Computed values

Q: What does GGA-PBEsol give for MnCu₅ (space group P2/m) (+2.25% axial strain in the [001] direction)?
A: The net magnetization is 0.61 μB/atom.

Task: estimate the TPSS result for Mn₂Fe₄CdPb (space group R-3m).
Answer: net magnetization 1.89 μB/atom

Q: What does LDA give for Cr₂ZrCN₂ (space group I4mm)?
A: The net magnetization is 0.67 μB/atom.

Q: What does vdW-DF-cx give for manganese silicon nitride (space group Pna2₁) (ferromagnetic (001) sheets with alternating magnetization)?
A: The net magnetization is 0.00 μB/atom.

Task: estimate the optB88-vdW result for nickel thiophosphate (space group C2/m) ([010]–[001] shear strain: +5.4%).
Answer: net magnetization 0.00 μB/atom

In experiments on unstrained Fe0.25Pt0.75 (alloy, Fm-3m), the saturation moment per atom is 0.94 μB (4.2 K, magnetization).
Q: What does LDA (VWN) give for Pt₃Fe (space group Cmmm) ((001)-plane biaxial strain: +1.5%)?
A: The net magnetization is 0.98 μB/atom.

Task: estimate the r²SCAN result for stannite copper iron tin sulfide.
Answer: net magnetization 0.50 μB/atom

Q: What does MS2 give for Mn₃InC (space group Pm-3m) (at the lattice parameters of Ti₃InC)?
A: The net magnetization is 2.02 μB/atom.

Task: estimate the GGA-PBEsol result for lithium niobate-type TiFeO₃ ((0001) plane strained biaxially by +2.25%, remaining dimensions unchanged).
Answer: net magnetization 0.80 μB/atom

Task: estimate the PBE+U result for KVSiO₄ (space group P6₃).
Answer: net magnetization 0.29 μB/atom

Q: What does GGA-PBEsol give for Cu₃O₄ (space group Fd-3m)?
A: The net magnetization is 0.31 μB/atom.

Task: estimate the GGA-PBEsol result for Mn₂HgGe (space group Pmmm).
Answer: net magnetization 1.50 μB/atom

Task: estimate the GGA-PBEsol result for Fe₆GaSn (space group P-6m2) (FM state).
Answer: net magnetization 1.61 μB/atom

Task: estimate the GGA-PBE result for an atomically thin sheet of MnBi₂Se₄.
Answer: net magnetization 0.71 μB/atom

Q: What does GGA-PBE give for Ti₆Co₃Al₇ (space group Pmm2)?
A: The net magnetization is 0.05 μB/atom.

Task: estimate the r²SCAN result for CoNiTi₂O₆ (space group R3) (+1.2% axial strain in the [0001] direction) (remark: not the ground state).
Answer: net magnetization 0.50 μB/atom